Calculated properties

Within HISS, CoPt3Ni2Al6 (C2/m, no. 12) is found to have a net spin moment of the cell of 3.573 μB and a largest spin moment on one atom of 1.774 μB.
Within DFT-r2SCAN, a neutral Ge vacancy in Ca2Cu3Ge (P63/mmc) (36-atom cell, from the pure elements) is found to have a defect formation energy of 2.6 eV.
A sheet of Zr4SnSe10 (C2/m) (2 layers) was studied in BEEF-vdW, where its electron affinity equals 5.6 eV.
Ba4ZnCd3O4S4 (Cm, no. 8) was studied in DFT-PBEsol, where its energy of mixing from BaCdOS and BaZnOS in the P63mc structure equals 0.687 meV/atom.
The (1 1 0) surface of SrLaAu3 (Cmcm, no. 63) (7.9 Å thick layer) was studied in DFT-PBEsol, where its surface energy equals 0.9 J/m².
Within DFT-r2SCAN, a neutral vacant Hf site (Va_Hf) (8-fold site) in Hf5Si4 (P-31m, no. 162) (54-atom simulation cell) is found to have a density of states within about 0.4 eV of the Fermi level of 0.433 states/eV per atom.
RuNi2Cu (P4/mmm, no. 123) was studied in DFT-PBEsol, where its energy of formation equals 0.1 eV per atom.
Within DFT-r2SCAN, Au incorporated on the Si sublattice (Au_Si) in Ba3SiO5 (I4/mcm, no. 140) (1/4 substitution) is found to have a lattice constant a of 7.308 Å, a lattice constant c of 11.68 Å, a mean distance from the doped site to its 4 nearest neighbours of 1.981 Å and a change in volume per atom of 3.896 %.
Rh incorporated on the Mg sublattice (Rh_Mg) in cubic MgO2 (1/8 substitution) was studied in DD-r2SCANH, where its theoretical widest gap near the Fermi level equals 3.182 eV, its theoretical gap between filled and empty levels equals 0.000 eV, its net spin moment of the cell equals 1 μB and its largest spin moment on one atom equals 0.762 μB. When MgO2 (Pa-3) is measured, the optical gap is 4.41 eV (nanostructure, UV-Vis absorption).
Within DFT (LDA), the (1 1 0) surface of Ge2SbTe4 (C2/m, no. 12) (11.6 Å thick layer) is found to have a work function of 4.6 eV.
Within rev-vdW-DF2, the (11-20) surface of BaAuSn (P6_3/mmc, no. 194) (9.4 Å thick layer) is found to have a work function of 3.6 eV.
Sc incorporated on the Pt sublattice (Sc_Pt) in sudovikovite (PtSe2) (1/9 substitution) was studied in rVV10, where its lattice constant a equals 3.808 Å, its lattice constant c equals 5.397 Å, its mean distance from the doped site to its 6 nearest neighbours equals 2.684 Å and its change in volume per atom equals 3.541 %.